GaAl2Sb3 [Cc]
functional: HSE06@PBE
theoretical Eg^dir: 1.533 eV

Ta4BC [P4/mcc]
functional: PET-OMAD-S (machine-learned potential)
bulk elastic modulus: 257 GPa

Ba₂SeI₂ [No. 72]
functional: PBE
remark: without LO-TO splitting
highest phonon wavenumber at q = 0 (without LO–TO splitting): 163 cm⁻¹

Pt2Ni2GeSi3 [Pm], -2.4% biaxial strain in the (010) plane, other dimensions held
functional: PET-OMat-S (machine-learned potential)
strain-induced change in total energy: 18.28 meV/atom
mean in-plane stress σ∥ (positive = tensile): -9.140 GPa

Pr2O3 [P6/mmm]
functional: HSE06
largest atomic spin magnetic moment: 1.898 μ_B

TiZrSn₂O₆ [No. 25]
functional: PBEsol
remark: without LO-TO splitting
highest phonon wavenumber at q = 0 (without LO–TO splitting): 752 cm⁻¹

Ge₃Si [No. 187]
functional: PET-OMAD-S (machine-learned potential)
remark: without LO-TO splitting
highest phonon wavenumber at q = 0 (without LO–TO splitting): 387 cm⁻¹

Cu3PS4 [Pmn21], +4.5% shear strain between [100] and [001]
functional: PBEsol
remark: doubtful
static relative permittivity: 11

NbPb₂ScO₆ [No. 25]
functional: SevenNet-0 (machine-learned potential)
cell volume per atom: 15 A^3/atom

kyanite (Al₂SiO₅), -3% uniaxial strain parallel to [001]
functional: HSE06@PBE
theoretical band gap: 7.9 eV
observed: unstrained Al2SiO5 (kyanite, P-1): band gap = 9.4 eV (300 K, normal-incidence specular reflectance)

SnSi₃O₈ [No. 44]
functional: SevenNet-0 (machine-learned potential)
formation energy: -2.3 eV/atom

Ti₂ZrN₃ [No. 139]
functional: PBEsol
theoretical band gap: 0.0 eV

CoFeSeTe [No. 25]
functional: rev-vdW-DF2
density of states within about 0.2 eV of the Fermi energy: 0.546 states/eV per atom
average Fermi velocity: 3.234 10⁵ m/s

Pd₂TiZrSi₄ [No. 6], (100)-plane biaxial strain: +2%
functional: LDA (VWN)
theoretical band gap: 0.0 eV

TiSeTe, 2D sheet
functional: PET-OMat-S (machine-learned potential)
mean in-plane stiffness (2D Young's modulus): 44.08 N/m

tetragonal WSi₂ [No. 139]
functional: PBE
vt (polycrystal): 4.417 km/s
elastic-constant Debye temperature TD: 604.9 K
observed: Debye temperature = 625 K (single crystal, from elastic constants, from pulse-echo elastic constants at room temperature)

AlPdLi₂ [No. 216]
functional: PBEsol
theoretical band gap: 0.0 eV

MgNaF₃ [No. 62]
functional: HSE03
theoretical Eg^dir: 8.966 eV

AuTh [No. 63], (001)-plane biaxial strain: -1.5%
functional: PBEsol
theoretical band gap: 0.0 eV

Mo₄WAs₃P₂ [No. 8], (010)-plane biaxial strain: -1%
functional: SevenNet-0 (machine-learned potential)
strain-induced change in total energy: 1.580 meV/atom
mean in-plane stress σ∥ (positive = tensile): -1.511 GPa

GaAl₃O₆ [No. 146]
functional: PBE
crystal density: 4.526 g cm⁻³
average nearest-neighbour interatomic distance: 1.886 Å
unit cell dimension a: 4.867 Å
cell length c: 13.23 Å
avg. NN distance at the Al site (6 neighbors): 1.934 Å

TiWO5 [Pmc21]
functional: SevenNet-0 (machine-learned potential)
lowest zone-centre optic mode frequency (negative when imaginary): 36.34 cm⁻¹

GaIn₃As₂Sb₂ [No. 160]
functional: PET-OMat-S (machine-learned potential)
formation energy: -0.2 eV/atom

Ga5AsSb4 [P4/mmm]
functional: LDA
remark: doubtful
density of states within about 0.2 eV of the Fermi energy: 0.453 states/eV per atom

Al₈Fe₄Gd [No. 139], (001)-plane biaxial strain: -2.4%
functional: r2SCAN
theoretical band gap: 0.0 eV

Ga2SeS, sheet
functional: PBEsol
mean in-plane stiffness (2D Young's modulus): 75.78 N/m

GaLiSe₂ [No. 160], under +1.2% shear between [1-100] and [0001]
functional: PET-OMAD-S (machine-learned potential)
strain-induced change in total energy: 0.111 meV/atom
tangential stress: 0.125 GPa

LiTaS3 [R3c]
functional: PBEsol
remark: doubtful: it includes the strain energy of another functional's geometry
formation energy: -1.0 eV/atom

MoWS₂Te₂ [No. 187], at 2 GPa
functional: r2SCAN+rVV10
lowest zone-centre optic mode frequency (negative when imaginary): 30.56 cm⁻¹

Bi₂O₂S [No. 160]
functional: HSE06@PBE
theoretical band gap: 1.8 eV

cubic perovskite BaMoO3 [Pm-3m], +3% biaxial strain in the (110) plane
functional: PBEsol
cell volume per atom: 13 A^3/atom

In₃Cu₂ [No. 12], at 2.5 GPa
functional: r2SCAN
unit cell dimension a: 5.580 Å
b lattice parameter: 3.184 Å
cell length c: 10.70 Å
crystal density: 8.356 g cm⁻³
average nearest-neighbour interatomic distance: 2.705 Å
distance from indium to the closest atom in its first coordination shell: 2.702 Å